Computed values

- orthorhombic MgCd2Se3 (Imm2): PBEsol+D3(BJ) calculated direct gap Eg,dir 1.034 eV
- orthorhombic CsO4I (Pnma), (001) surface, 14.4 Å film: DFT (PBEsol) calculated direct gap Eg,dir 2.648 eV
- orthorhombic ordered Hg0.5Zn0.5S (Pna21): r2SCAN meta-GGA calculated direct gap Eg,dir 1.075 eV
- monoclinic Li2Ba2ThS5(100) (C2/m), 12.0-Å-thick slab: r2SCAN meta-GGA calculated direct gap Eg,dir 2.425 eV
- CuBiO3, (001) film, slab thickness of about 13 Å, indexed in the ordered cell, Bi atoms nearest the surface replaced with Sb: HSE06 hybrid DFT calculated direct gap Eg,dir 1.814 eV
- rhombohedral Hf2PtNiSi2(11-20) (R3m), 10.4-Å-thick slab: HSE06 hybrid DFT calculated direct gap Eg,dir 0.363 eV
- CaAl2Te4, (100) film, about 12 Å thick (on the ordered crystal's own axes), with Se for the outermost Te: HSE12 calculated direct gap Eg,dir 2.853 eV
- monoclinic Sn5S6(010) (C2/m), 11.2-Å-thick slab: HSE06 hybrid DFT calculated direct gap Eg,dir 1.159 eV
- orthorhombic Sc2S2Se(100) (Immm), 3.7-Å-thick slab: HSE12s calculated direct gap Eg,dir 2.671 eV
- monoclinic In3P2As(100) (C2), 6.3-Å-thick slab: HSEsol calculated direct gap Eg,dir 1.246 eV
- cubic K2NaIrH6(110) (Fm-3m), 8.5-Å-thick slab: HISS calculated direct gap Eg,dir 3.590 eV
- monoclinic In4GaPSb4(010) (Cm), 8.9-Å-thick slab: r2SCAN meta-GGA calculated direct gap Eg,dir 1.221 eV
- trigonal SrPb2Te3 (P-3m1): GW (G0W0 from r2SCAN) calculated direct gap Eg,dir 1.778 eV
- monoclinic Na5InS4(100) (P21/m), 13.4-Å-thick slab: r2SCAN meta-GGA calculated direct gap Eg,dir 2.294 eV
- orthorhombic ordered Rb0.5Li0.5Br(100) (Immm), 6.4-Å-thick slab: HSE06 hybrid DFT calculated direct gap Eg,dir 4.749 eV
- monoclinic Ga2Ti2O7(010) (P21/c), 14.7-Å-thick slab: HSEsol calculated direct gap Eg,dir 4.835 eV
- monoclinic In3GaNAs3(010) (Cm), 10.1-Å-thick slab: HSE06 hybrid DFT calculated direct gap Eg,dir 0.980 eV
- cubic AuBiTe(001) (P213), 3.4-Å-thick slab: HSE12s calculated direct gap Eg,dir 1.234 eV
- LaSe2 (P21/c), (001) surface, 12.6 Å film: HSE06 hybrid DFT calculated direct gap Eg,dir 1.824 eV
- beta-TaNO (P21/c): HSE12 calculated direct gap Eg,dir 3.733 eV; vs experiment: smallest direct gap = 2.67 eV (powder, optical)
- trigonal SrSn2Te3(11-20) (P-3m1), 4.5-Å-thick slab: HSE06 hybrid DFT calculated direct gap Eg,dir 2.321 eV
- HfZrS2Se2 (Cm), sheet, 1 layer: rVV10 calculated direct gap Eg,dir 0.808 eV
- ScCuSe2 (P3m1): HSE06 hybrid DFT calculated direct gap Eg,dir 2.308 eV
- monoclinic MgTl2Cl4(110) (C2/m), 10.8-Å-thick slab: DFT (PBEsol) calculated direct gap Eg,dir 3.693 eV
- K2CdSiTe4, (100) film, slab thickness of about 13 Å, indexed in the ordered cell, Te atoms nearest the surface replaced with Se: HSE06 hybrid DFT calculated direct gap Eg,dir 2.387 eV
- monoclinic CaBiBS4 (C2/m), sheet, 2-layer-thick film: TASK calculated direct gap Eg,dir 3.161 eV
- rhombohedral Na2Li2SrP2(11-20) (R-3m), 4.4-Å-thick slab: r2SCAN+D3(BJ)-ATM calculated direct gap Eg,dir 0.833 eV
- Rb2SiH5F (I4mm), (100) surface, 11.4 Å film: HLE17 calculated direct gap Eg,dir 4.262 eV
- tetragonal CaLa2ThN4 (I4/mmm): r2SCAN meta-GGA calculated direct gap Eg,dir 0.620 eV
- rhombohedral CsRbHCl(11-20) (R3m), 9.1-Å-thick slab: HSE12s calculated direct gap Eg,dir 3.496 eV
- orthorhombic SrMgH4 (Cmc21): r2SCAN+rVV10 calculated direct gap Eg,dir 3.703 eV
- rhombohedral Sr2PtNiO6(11-20) (R-3), 5.6-Å-thick slab: HSE06 hybrid DFT calculated direct gap Eg,dir 1.274 eV